Calculated properties

Within EAM (force field), Ta$_3$Mo$_2$ [Fmmm] is found to have a volume per atom of 16.9 Å³ per atom.

a MnFe$_2$CoNi$_2$(001) slab [P2/m] (12.2 Å film) was studied in DFT-PBE, where its workfunction equals 4.77 eV.

Within EAM (force field), TiWCu$_2$ [P4mm] (remark: doubtful: it relaxed to a cell whose proportions differ from the given one's by over 8%) is found to have a volume per atom of 14.5 Å³ per atom.

Within DFT-r2SCAN, an ilmenite cadmium metastannate(11-20) slab (5.5 Å film) is found to have a calculated electronic band gap of 1.83 eV. Experimentally, bulk CdSnO3 (ilmenite, R-3) has a band gap of 3.07 eV.

Within TPSS, a neutral sodium vacancy (next to 4 Bi and 4 Na) in cubic sodium bismuthide (32-atom cell, Bi-rich) (remark: doubtful: it includes the strain energy of another functional's geometry) is found to have an E$_f$ of 0.20 eV.

The (100) surface of PtNiSi2 [Pmn21] (7.0 Å film) was studied in DFT-PBE, where its mean density of states in a window of roughly ±0.2 eV centred on E$_F$ equals 0.438 states/eV per atom.

cubic calcium ruthenium trioxide was studied in DFT-r2SCAN, where its volume per atom equals 11.8 Å³ per atom. In the lab, CaRuO3 (Pnma) shows a volume of 11.29 Å³/atom (diffraction).

ordered AlAs$_{0.75}$Sb$_{0.25}$ [Pmm2] was studied in DFT (LDA) (remark: doubtful: it includes the strain energy of another functional's geometry), where its formation energy per atom equals -0.40 eV atom⁻¹.

ordered In$_{0.5}$Ga$_{0.5}$Se [R3m] was studied in PBE+D3(BJ), where its volume per atom equals 26.7 Å³ per atom.

Within DFT-PBEsol, chlorine on the oxygen site (site 2 of 7) in LaTa$_3$O$_9$ [C2/m] (1 in 18) is found to have a substitution energy E$_{sub}$ of 3.22 eV.

Within PET-OMat-S (machine-learned potential), TiGeO4 [P63mc] is found to have a volume per atom of 23.1 Å³ per atom.

A sheet of TaMoO4 [Pm] (2 layers) was studied in rev-vdW-DF2, where its average distance from each atom to its closest neighbor equals 2.053 Å, its thickness d from the bottommost to the topmost atom equals 7.349 Å and its mean interlayer spacing ⟨d⟩ equals 4.955 Å.

A two-dimensional structure of InGa$_5$Te$_5$Se [Cm] (2 layers) was studied in DFT (LDA) (remark: doubtful), where its ionization energy equals 5.30 eV.

Within DFT (LDA), a sheet of NbWTe4 [Pmn21] (1 layer) is found to have a workfunction of 4.96 eV.

an ordered CuAl$_{0.5}$Ga$_{0.5}$O$_2$(11-20) slab [P-3m1] (4.4 Å film) was studied in DFT-PBE, where its γ$_{surf}$ equals 1.12 J/m2.

a rutile germanium dioxide(100) slab [P4$_2$/mnm] (4.4 Å film) was studied in DFT-PBEsol, where its γ$_{surf}$ equals 1.06 J/m2.